compound & space group & lab value & functional & cell volume per atom [Å^3/atom] \\
\hline
L12 ZrIr3 & Pm-3m & volume = 15.29 Å³/atom (diffraction) & r2SCAN & 15.5 \\
Cu2ZrSe3 & C2/m & - & r²SCAN+rVV10 & 20.7 \\
Ti2ReB2 & P4/mbm & volume = 11.09 Å³/atom (diffraction) & r2SCAN & 11.1 \\
CuPt2Se4 & Fd-3m & - & r²SCAN+rVV10 & 20.3 \\
glaserite-type Tl2MoO4 & P-3m1 & volume = 19.68 Å³/atom (350 K, diffraction) & r²SCAN+rVV10 & 19.0 \\
ordered AgTe0.5S1.5 & Cc & volume = 22.90 Å³/atom (diffraction) & rev-vdW-DF2 & 22.3 \\
Dy2CuS & Cmcm & - & r2SCAN & 21.2 \\
ScMgZr & I4/mmm & - & r2SCAN & 25.1 \\